DFT results

As measured, AlNi3 (Cu3Au type, Pm-3m) has a band gap of 0 eV (a metal, no gap). AlNi3 (Cmmm, no. 65) was studied in HSE, where its calculated band gap equals 0.00 eV. Measurements on WMnSr2O6 (P21/c) find an ordered moment of 4.54 μB (for Mn, 2.4 K, neutron powder diffraction). WMnSr2O6 (P21/c, no. 14) was studied in HSE (remark: not the ground state), where its largest spin moment on one atom equals 4.404 μB. Within GGA-PBEsol, PbBi2FeO6 (R3, no. 146) (R3 atomic arrangement with 29% mixed pairs) (remark: doubtful: the cells may be in different spin or electronic states, so their differences needn't come from the stated change) is found to have a volume of 14.1 Å³/atom. CaVAsO6 (P312) was studied in r²SCAN, where its volume equals 11.7 Å³/atom. Within HSE, Mg6SeS2Te3 (P31m, no. 157) (biaxial ε∥ = +1%, (0001) plane) is found to have a calculated smallest direct gap of 2.494 eV, a hole mass (harmonic mean over directions) of 0.494 m_e, an energy relative to the unstrained cell of 1.309 meV/atom and a mean in-plane stress, positive in tension of 0.740 GPa. Within HSE, Rb2GeSe2O8 (R-3m, no. 166) is found to have a volume of 15.8 Å³/atom. Al4Ir6Rh3Ag3 (Cm, no. 8) was studied in r²SCAN, where its lattice constant a equals 10.77 Å, its lattice constant b equals 8.021 Å, its lattice constant c equals 7.249 Å, its density equals 13.51 g/cm³, its mean distance to the nearest neighbour equals 2.565 Å and its β of the conventional cell equals 132.0 °. Measurements on TaO2 (P42/mnm) find a band gap of 0.3 eV (film, spectroscopic ellipsometry). TaO2 (I41/a, no. 88) (sheared by +3% between the [110] and [001] axes) was studied in HSEsol (remark: doubtful: the k-points may have missed a band edge, or a crossing of bands), where its calculated band gap equals 1.27 eV. Within MACE-MPA-0 (machine-learned potential), ordered CdS0.25Se0.5Te0.25 (P4/mmm, no. 123) is found to have an energy of formation of -0.43 eV/atom. Bi2Ge2S7 (C2/m, no. 12) was studied in MACE-MPA-0 (machine-learned potential), where its volume equals 27.5 Å³/atom. Within r²SCAN, AlN (sheared by +1.5% between the [1-100] and [11-20] axes) is found to have a mean electron mass of 0.31 m_e. Mo7V (P4/mmm, no. 123) was studied in rVV10, where its density of states within about 0.2 eV of the Fermi level equals 0.556 states/eV per atom.